orthorhombic In2SnTeO8 (Cmmm), external pressure of 4 GPa | r²SCAN | cell volume per atom: 12.1 Å³/atom
cubic CoPd7 (Fm-3m) | TM (remark: doubtful) | magnetic moment per atom: 0.54 μB/atom
tetragonal LiZn2AlO4 (I-42m) | r2SCAN+D3(BJ) (remark: without LO-TO splitting) | highest-frequency Γ mode without LO–TO splitting: 718 cm-1
ZrTiSe2S2 (P2/m) | rVV10 | average DOS within approximately ±0.4 eV of the Fermi level: 0.236 states/eV per atom | highest phonon frequency at q = 0 for the cell used in the calculation: 314.8 cm-1
hexagonal ZrS2 (P6_3mc) | LDA | cell volume per atom: 21.5 Å³/atom
chalcopyrite AgInS2 (I-42d) | r²SCAN | cell volume per atom: 24.6 Å³/atom; vs measured: volume 24.16 Å³/atom (diffraction)
2H-ScCuO2 (P6_3/mmc), external pressure of 2.5 GPa | PET-OMat-S+D3(BJ) (machine-learned potential) | orientation-averaged phonon thermal conductivity at 300 K: 20.18 W m-1 K-1 | lattice thermal conductivity perpendicular to the c axis at 300 K: 19.14 W m-1 K-1 | c-axis lattice thermal conductivity at 300 K: 22.28 W m-1 K-1 | lattice thermal conductivity (κxx + κyy + κzz)/3 at 300 K with one isotope per element: 20.64 W m-1 K-1
orthorhombic ZrCoZn (Cmcm) | LDA | cell volume per atom: 14.5 Å³/atom
hexagonal PdTe, -1.5% [0001] uniaxial strain | r²SCAN (remark: without LO-TO splitting) | highest-frequency Γ mode without LO–TO splitting: 181 cm-1
MgCdGe2As4 (I-4), +2% uniaxial strain along [100] | PET-OMat-S (machine-learned potential) | minimum optical phonon frequency ω_min at the Γ point (imaginary modes negative): 51.01 cm-1
orthorhombic Hf2ZrVN4 (Pmmm) | HSE06 | ΔHf: -1.71 eV/atom
beta-C2H2O4, external pressure of 4 GPa | MACE-MPA-0+D3(BJ) (machine-learned potential) (remark: without LO-TO splitting) | highest-frequency Γ mode without LO–TO splitting: 2341 cm-1
cubic LaPdSb (F-43m) | r²SCAN | ρ_calc: 7.659 g/cc | average nearest-neighbor distance: 2.957 Å | unit-cell edge length a: 6.828 Å | avg. NN distance at the Pd site (8 neighbors): 2.957 Å
monoclinic Sc3SeS (P2/m) | PBEsol | ΔHf: -1.46 eV/atom
hexagonal Ru2Rh (P-6m2) | PET-OMat-S (machine-learned potential) | minimum optical phonon frequency ω_min at the Γ point (imaginary modes negative): 80.57 cm-1
tetragonal Ag4SnSb (P4/mmm), (110) in-plane biaxial strain of +1.5% | AM05 | calculated band gap: 0.00 eV
tetragonal Ti4AuAg (P4/mmm) | r²SCAN | calculated band gap: 0.00 eV
ZrTiFeAl3 (R3m) | WC | average DOS within approximately ±0.2 eV of the Fermi level: 1.048 states/eV per atom | spin polarization ratio near the Fermi energy: 0.55 % | maximum local spin moment: 1.704 Bohr magnetons
orthorhombic Hf3WCN3 (Amm2) | r²SCAN | ρ_calc: 14.05 g/cc | average nearest-neighbor distance: 2.205 Å | unit-cell edge length a: 3.183 Å | b: 6.343 Å | c-axis lattice parameter: 9.052 Å | avg. NN distance at the W site (6 neighbors): 2.260 Å
monoclinic CoNi2Fe3 (C2/m) | PBEsol | average DOS within approximately ±0.4 eV of the Fermi level: 1.161 states/eV per atom | spin polarization ratio near the Fermi energy: -13.91 % | Hill-averaged shear modulus GH: 86.05 GPa | E_Hill: 224.6 GPa | highest phonon frequency at q = 0 for the cell used in the calculation: 309.6 cm-1 | maximum local spin moment: 2.545 Bohr magnetons
W5Ag (Cmmm) | r²SCAN | unit-cell edge length a: 4.549 Å | b: 9.334 Å | c-axis lattice parameter: 4.572 Å | ρ_calc: 17.57 g/cc | average nearest-neighbor distance: 2.720 Å | mean nearest-neighbour (NN) distance of silver for a coordination number of 14: 2.951 Å
monoclinic Zn3AsBr3 (Pm) | WC | calculated band gap: 1.05 eV
orthorhombic Pt5IrSi3 (Amm2) | PET-OMat-S (machine-learned potential) | ΔHf: -0.60 eV/atom
monoclinic Ni4NbWAl6 (C2/m) | HSE06 | calculated band gap: 0.00 eV
tetragonal Cs4TeSe (P4/mmm) | PBEsol | average electron effective mass: 0.32 m0
rhombohedral Cd5Sn3Se8 (R-3m), (0001) in-plane biaxial strain of +1.5% | r²SCAN | unit-cell edge length a: 8.360 Å | c-axis lattice parameter: 19.77 Å | ρ_calc: 6.454 g/cc | average nearest-neighbor distance: 2.890 Å | shortest Se nearest-neighbour distance: 2.859 Å | distance from Se to its farthest first-shell neighbor: 2.987 Å
Zn3SeTeS (Cc) | r²SCAN | calculated band gap: 1.66 eV
K3AgZn2Se4 (Cm) | BLYP | average electron effective mass: 0.21 m0
Bi2Si2O7 (C2/m), at 12 GPa | PBEsol | minimum optical phonon frequency ω_min at the Γ point (imaginary modes negative): 68.72 cm-1 | mean clamped-ion dielectric constant: 4.609 | directionally averaged long-wavelength refractive index: 2.147
rhombohedral RbBa2TlI6 (R3) | optB88-vdW | ΔHf: -1.83 eV/atom
orthorhombic CdZnTe2 (Pmm2), (001) in-plane biaxial strain of -1% | GW (G0W0@r2SCAN) | calculated Eg^dir: 1.900 eV
AlSb | AFQMC | cohesive energy: 3.482 eV/atom; vs measured: cohesive energy 160 kcal/mol (ZnS type, atomization enthalpy at 298 K, thermochemical cycle)